r2SCAN+rVV10 gives Ga3SiCN3 in Pm a ρ$_{calc}$ of 5.51 g/cm^3, an energy relative to competing phases of 42 meV/atom and a cohesive energy of the solid of 5.15 eV per atom.
r2SCAN, Reuss's bound at 300 K predicts that UMn in I2$_{1}$3, cubic has a bulk modulus in the Reuss approximation at room temperature from the r2SCAN meta-GGA of 65.1 GPa.
Boltzmann equation in r2SCAN predicts that InGa2AlO6 in C2/c has a fraction of the phonon thermal conductivity carried by interband tunneling at room temperature (r2SCAN BTE) of 2.68 %, a highest-to-lowest directional ratio of lattice thermal conductivity κ$_{l}$ at room temperature obtained by solving the BTE with r2SCAN force constants of 1.61, a minimum over directions of the lattice thermal conductivity κ$_{l}$ at room temperature from r2SCAN Boltzmann transport of 10.38 W/m·K, a mean relative phonon linewidth at room temperature (BTE, r2SCAN) of 1.17 % and a r²SCAN-calculated mean κ$_{ph}$ at room temperature of 13.2 W/m·K.
a fit to the RPA's screening (on r2SCAN's bands) gives CaLa2S4 in I-42d a reciprocal screening length of 1.32 Å⁻¹.
r2SCAN+rVV10 gives Rb2InGe4As7 in P21/m a total magnetic moment per atom of 0.00 μB/atom.
G0W0 with spin-orbit coupling predicts that Sr$_{2}$Ti$_{3}$O$_{8}$ in Cmmm, orthorhombic has a calculated bandgap of 3.20 eV.
r2SCAN gives a Pd$_{5}$Te$_{2}$(100) slab in C2/c, monoclinic a surface energy per unit area of 0.36 J m⁻².
r2SCAN's bands fitted to HSE06's (with spin-orbit coupling) predicts that Ca$_{2}$P$_{2}$Se$_{6}$ in P2$_{1}$/c, monoclinic has a HSE06+SOC band gap of the bands used of 3.16 eV.
r2SCAN gives BaCdOTe in P4/nmm a formation enthalpy of -1.50 eV per atom.
r2SCAN+U gives CaLa4Mo2O12 in C2/m a total magnetic moment per atom of 0.00 μB/atom.
r2SCAN predicts that NaMnGe$_{2}$O$_{6}$ in C2/c, monoclinic has an average volume per atom of 11.6 Å³ per atom.
r2SCAN+U (U by linear response) predicts that Ca$_{2}$FeO$_{3}$Cl in P4/nmm, tetragonal (element: Fe) has a band gap calculated with r2SCAN+U using its own U and without V of 3.92 eV. Measurements on it find an optical gap of 2.19 eV (from a direct-gap Tauc fit, at an unstated temperature, by optical absorption).
DD-r2SCANH with spin-orbit coupling gives As$_{2}$SeS$_{2}$ in P2$_{1}$/c, monoclinic a DD-r²SCANH E$_{g}$(min. direct) − E$_{g}$(fundamental) of 0.15 eV.
optB86b-vdW gives AgOCN in P2$_{1}$/m, monoclinic a calculated bandgap of 3.09 eV.
r2SCAN predicts that TiZnAl$_{2}$ in P4/mmm, tetragonal has a r2SCAN electron-phonon resistivity at room temperature in the lowest-resistivity direction of 5.96 μΩ-cm, a ratio of the largest to the smallest principal resistivity calculated with r2SCAN of 1.20, a ρ$_{ph}$(77 K) from Ziman's formula with r2SCAN of 0.52 μΩ-cm, a temperature coefficient of the phonon-limited resistivity at room temperature in r2SCAN of 0.410 % per K, a Drude mean free time of electrons at room temperature from the r2SCAN functional of 27.5 fs and an unscreened plasma frequency ω$_{p}$ from the r²SCAN functional of 5.15 eV.
HSE06 gives Hg$_{2}$CdSe$_{3}$ in Cc, monoclinic (temperature: 300) a κ$_{L}$ along c at room temperature (HSE06, phonon BTE) of 0.87 W/m·K.
strained cells' stresses (r2SCAN) gives ZnTeO$_{4}$ in P2/c, monoclinic a P-wave modulus (AMSET input) of 237 GPa.
r2SCAN predicts that B2 HfOs has a formation enthalpy of -0.77 eV per atom. Experimentally, it has a formation enthalpy of -93.4 kJ/mol.
r2SCAN+rVV10 predicts that Ba$_{12}$In$_{3}$O$_{4}$ in Im$\bar{3}$, cubic has a ratio of the second-largest to the largest principal plasma energy of 1, a flat-surface absorptance averaged over the solar spectrum of 58 %, a visible light transmittance of a film 200 nm thick of 0.00 %, a plasmonic figure of merit −ε′/ε″ at 555 nm of 0.00, a reflectance R at λ = 555 nm of 39 % and a reflectivity difference ΔR between polarisations at λ = 555 nm of 0 points.
r2SCAN gives ScNb3C4 in C2/m a ρ$_{calc}$ of 6.74 g/cm^3, an energy relative to competing phases of -9 meV/atom, a cohesive energy of the solid of 7.46 eV per atom and a N(E$_{F}$) of 0.28 per eV per atom.
HSE06 predicts that Sr$_{6}$CdZr(BO$_{3}$)$_{6}$ in R$\bar{3}$, rhombohedral has an average volume per atom of 12.8 Å³ per atom.
r2SCAN predicts that Hf$_{2}$ZrC$_{2}$ in C2/m, monoclinic has a formation enthalpy of -0.92 eV per atom.
r2SCAN gives Li$_{3}$LuO$_{3}$ in R$\bar{3}$, rhombohedral an average volume per atom of 10.4 Å³ per atom.
r2SCAN predicts that RbNa$_{3}$Hg$_{4}$ in Pmma, orthorhombic has a formation enthalpy of -0.24 eV per atom.